rigid-ion Morse (force field) run on Ba2ZrSnO6 [P4/mmm] finished: volume = 14.4 Å³ per atom
DFT-PBE run on Cu2 Pd1 Sn1 [F-43m] finished: volume = 15.3 Å³ per atom
PET-OMat-S (machine-learned potential) run on Al1 As3 Sc2 [P-6m2] finished: volume = 20.4 Å³ per atom
DFT-PBEsol run on Fe1 Mn1 Pt6 [P4/mmm] finished: volume = 14.4 Å³ per atom
DFT-PBEsol run on ordered InAs₀.₆Sb₀.₄ [I-4m2], biaxially strained by -2.4% in the (001) plane finished: volume = 30.0 Å³ per atom
DFT-PBE run on Pb5Zr3Ti2O15 [R3m], +2.4% biaxial strain in the (0001) plane finished: volume = 14.6 Å³ per atom
PET-OMat-S (machine-learned potential) run on Fe1 Hf1 Sc2 [P4/mmm] finished: volume = 19.2 Å³ per atom
DFT-PBE run on C1 Fe10 Ga3 La1 [Fmm2] finished: volume = 13.4 Å³ per atom
MACE-MPA-0 (machine-learned potential) run on C2 V1 W1 [Pmm2] finished: volume = 9.8 Å³ per atom
r2SCAN+rVV10 run on ε-Cu₃Sn [Pmmn] finished: volume = 13.9 Å³ per atom [measured: volume = 14.05 Å³/atom (diffraction)]
PET-MAD-S 1.6 (machine-learned potential) run on SrTiO3 [Amm2], -1.5% uniaxial strain along [001] finished: volume = 11.8 Å³ per atom [measured: unstrained SrTiO3 (Pm-3m): volume = 11.85 Å³/atom (diffraction)]
vdW-DF-cx run on Cr1 N6 Nb4 Ta1 [P3m1], -0.8% uniaxial strain parallel to [11-20] finished: volume = 10.3 Å³ per atom
DFT-PBEsol run on rutile SnO2 [P42/mnm] finished: volume = 12.2 Å³ per atom [measured: volume = 11.91 Å³/atom (diffraction)]
EAM (force field) run on Co1 Pd3 [Pm-3m], under 4 GPa pressure finished: volume = 13.7 Å³ per atom
PET-MAD-S 1.6 (machine-learned potential) run on As2 Ga3 In1 Sb2 [P3m1], biaxially strained by +2.4% in the (0001) plane finished: volume = 28.3 Å³ per atom
SevenNet-0 (machine-learned potential) run on stishovite (SiO2) [P42/mnm] finished: volume = 8.0 Å³ per atom [measured: volume = 7.75 Å³/atom (diffraction)]
DFT (r2SCAN) run on Si2 Ti1 W1 [Pmc2₁], +1.5% uniaxial strain parallel to [010] finished: volume = 14.4 Å³ per atom
DFT (LDA) run on Hf3TiO8 [P-4m2] finished: volume = 10.3 Å³ per atom
DFT-PBEsol run on tetragonal PbTiO3 [P4mm] finished: volume = 12.7 Å³ per atom [measured: volume = 12.66 Å³/atom (90 K, diffraction)]
DFT-PBE run on ordered In₀.₈Al₀.₂P [Imm2], biaxially strained by -2.4% in the (100) plane finished: volume = 24.4 Å³ per atom
PET-MAD-S 1.6 (machine-learned potential) run on NiAs-type MoN [P63/mmc] finished: volume = 10.0 Å³ per atom [measured: MoN (P63mc): volume = 10.01 Å³/atom (diffraction)]
DFT (r2SCAN) run on Ag1 Li1 O1 [I4/mmm], I-4m2 before relaxation finished: volume = 13.2 Å³ per atom
PBE+D3(BJ) run on Al1 B1 N1 P1 [P-6m2], -1.5% uniaxial strain parallel to [11-20] finished: volume = 13.9 Å³ per atom
AM05 run on auric oxide [Fdd2], +1.6% uniaxial strain parallel to [001] finished: volume = 13.2 Å³ per atom [measured: unstrained Au2O3 (Fdd2): volume = 12.95 Å³/atom (diffraction)]